DFT results

* Mg2CdZnO4 [P4mm], -1.5% isotropic strain within the (001) plane: BLYP (remark: doubtful: it relaxed to a cell whose proportions differ from the given one's by over 8%) volume per atom 11.7 Å³ per atom
* SrMgTi2N4 [P4mm]: PET-OMat-S (machine-learned potential) volume per atom 13.7 Å³ per atom
* Sr7MgSi4 [P-43m]: PET-OMat-S (machine-learned potential) volume per atom 35.1 Å³ per atom
* Sc4Zr2Pd5Pt [C2/m]: PBEsol volume per atom 18.3 Å³ per atom
* Pb2Sn2SSe3 [Pmm2]: r²SCAN+SOC volume per atom 27.9 Å³ per atom
* As [P-3m1]: HSE06+D3(BJ) volume per atom 22.5 Å³ per atom [measured: As (R-3m): volume 21.52 Å³/atom (299 K, diffraction)]
* Sn2CGe [P-4m2]: r²SCAN volume per atom 21.8 Å³ per atom
* Nb3Mo3Ge2Si [P-62m]: HSE12s volume per atom 15.5 Å³ per atom
* KNaTa2O6 [Fm-3m]: MACE-MPA-0+D3(BJ) (machine-learned potential) volume per atom 12.7 Å³ per atom
* SrCuGe [P6_3/mmc]: HSE06 volume per atom 23.9 Å³ per atom
* Ba3Ca3Bi2SbH3 [R32], at 2 GPa: MACE-MPA-0 (machine-learned potential) volume per atom 28.0 Å³ per atom
* Y5InN6 [P2/m], +2.4% isotropic strain within the (010) plane: PET-OMat-S (machine-learned potential) volume per atom 15.0 Å³ per atom
* HfPd2P2 [P-3m1]: AM05 volume per atom 15.9 Å³ per atom
* SrMg2Bi2 [P-3m1]: PET-OMAD-S (machine-learned potential) volume per atom 31.3 Å³ per atom
* Al3B2P3As2 [R3m], -0.75% isotropic strain within the (0001) plane: PBEsol volume per atom 17.4 Å³ per atom
* AlB3N4 [P-4m2], +1.2% isotropic strain within the (001) plane: LDA volume per atom 6.9 Å³ per atom
* MnTe [Cmc2_1]: HSE06 volume per atom 32.5 Å³ per atom [measured: MnTe (P63/mmc): volume 25.25 Å³/atom (diffraction)]
* Zn2SnGePAs3 [P1]: r²SCANh volume per atom 23.1 Å³ per atom
* CsBrF2 [Pnnm]: r²SCAN volume per atom 27.8 Å³ per atom
* rock-salt HfC, uniaxially strained by +1.5% along [110]: revTPSS volume per atom 12.4 Å³ per atom
* GaAlAsSb [P3m1], -1.2% isotropic strain within the (0001) plane: PBEsol volume per atom 25.1 Å³ per atom
* A15 V3Pt [Pm-3n], +0.8% biaxial strain in the (001) plane: MEAM (force field) volume per atom 14.1 Å³ per atom [measured: unstrained V3Pt (Pm-3n): volume 13.95 Å³/atom (diffraction)]
* VO [P4/nmm]: MS-PBEl volume per atom 9.0 Å³ per atom [measured: VO (Fm-3m): volume 8.74 Å³/atom (diffraction)]
* Ta3Se [Pm-3n]: PET-OMat-S (machine-learned potential) volume per atom 17.6 Å³ per atom
* stannite Cu2CdSiTe4, +0.5% isotropic strain within the (001) plane: B3LYP+SOC volume per atom 30.1 Å³ per atom
* HgMnSe2 [R3m]: PBEsol (remark: not the ground state) volume per atom 26.6 Å³ per atom
* CsHF [C2/m]: SCAN+rVV10 volume per atom 21.8 Å³ per atom
* BaZn5 [P6/mmm]: LDA volume per atom 19.3 Å³ per atom
* MgZn2S3 [P3m1]: PBEsol volume per atom 20.2 Å³ per atom
* LaAgTe [P4/nmm], uniaxially strained by +1.5% along [100]: r²SCAN volume per atom 29.8 Å³ per atom
* CuI [P-3m1]: PBEsol+D3(BJ) volume per atom 23.9 Å³ per atom [measured: CuI (F-43m): volume 29.08 Å³/atom (diffraction)]
* HfTiAl2 [P4/mmm]: r²SCAN-L volume per atom 17.3 Å³ per atom